Computed values

| Crystal | Symmetry | Case | Theory | Remark | Result | expt. |
|---|---|---|---|---|---|---|
| Co2NiCuO4 | P2/m | - | DFT-r2SCAN | - | mean density of states in a window of roughly ±0.2 eV centred on EF 0.308 states/eV per atom | - |
| Cu2Ni3Ag | P-3m1 | - | PET-OMat-S (machine-learned potential) | - | shear modulus (VRH average) 61.16 GPa; Young's modulus (Voigt–Reuss–Hill average) 162.2 GPa; elastic stiffness coefficient c11 256.7 GPa; elastic stiffness coefficient c12 108.7 GPa; elastic stiffness coefficient c13 97.62 GPa; elastic stiffness coefficient c33 279.5 GPa | - |
| nickel pyrovanadate (Ni2V2O7) | C2/c | - | DFT-r2SCAN | not the ground state | hole effective mass (harmonic mean over directions) 2.999 m0; largest single-site spin moment (m_max) 1.636 μ_B | - |
| ZnAuCa | Pnma | - | DFT-r2SCAN | - | mean atomic volume 21.1 Å3/atom | - |
| Y3As2Bi | P-3m1 | P3m1 order with 33% unlike pairs | WC | doubtful: it includes the strain energy of another functional's geometry | energy relative to the P-3m1 ordering with 33% unlike pairs -0.095 meV per atom | - |
| C24H14N2O2S2 | P21/c | - | r2SCAN+D3(BJ) | doubtful | conduction-band effective mass 3.52 m0 | - |
| RhPt8 | I4/mmm | -0.75% uniaxial strain along [001] | DFT-HSE06 | - | mean atomic volume 14.9 Å3/atom | - |
| C18H10Cl2N2O4 | P21/c | P = 1.5 GPa | r2SCAN+rVV10 | - | mean atomic volume 9.2 Å3/atom | C18H10Cl2N2O4 (P21/c) at ambient pressure: volume 10.73 Å³/atom (305 K, diffraction) |